- In$_{20}$Bi$_{11}$TlO$_{48}$ [C2, #5]: r2SCANh calculated bandgap energy 2.90 eV
- Zr$_{16}$CsSe$_{18}$ [Pmm2, #25]: r2SCAN heat of formation -1.55 eV atom⁻¹
- Mo$_{3}$O$_{8}$ [P2$_{1}$/m, #11]: r2SCAN+U calculated bandgap energy 0.74 eV
- HoTlTe$_{2}$ [R-3m, #166]: r2SCAN+rVV10 V/N 33.7 A^3/atom
- Zr$_{4}$GaN$_{4}$ [R3m, #160]: r2SCAN heat of formation -1.62 eV atom⁻¹
- strontium germanate (SrGeO$_{3}$) [P-1, #2]: r2SCAN V/N 16.2 A^3/atom; vs measured: SrGeO3 (C2/c): volume 15.91 Å³/atom (293 K, diffraction)
- PtMgTe [F-43m, #216]: r2SCAN magnetic moment 0.00 μ_B/atom
- SrLi$_{4}$K$_{2}$Ge$_{8}$Si$_{16}$P$_{24}$ [P4/m, #83]: a learned potential, on slabs that it relaxed and DFT didn't average surface energy of the equilibrium crystal shape from slabs relaxed with a machine-learned potential rather than DFT 0.47 J/m², Wulff area fraction of the main facet family from slabs relaxed with a machine-learning potential but not with DFT 59 %, flatness of the Wulff construction from slabs optimized with a machine-learned interatomic potential and not with DFT 1, equilibrium crystal shape (ECS) elongation from MLFF-relaxed slabs without DFT relaxation 2.86, Wulff shape sphericity (MLIP-relaxed slabs, no DFT relaxation) 0.80
- ThSr$_{2}$Si$_{4}$O$_{12}$ [P4/nbm, #125]: r2SCAN shear elastic modulus 61 GPa, Young's modulus of elasticity 157 GPa
- MgScReN4 [Pnma]: HSE06 calculated bandgap energy 3.11 eV
- B$_{5}$AsP$_{4}$ [R3m, #160]: HSE06+D3 heat of formation -0.44 eV atom⁻¹
- Hf$_{6}$ScN$_{9}$ [P-31m, #162]: r2SCAN V/N 13.2 A^3/atom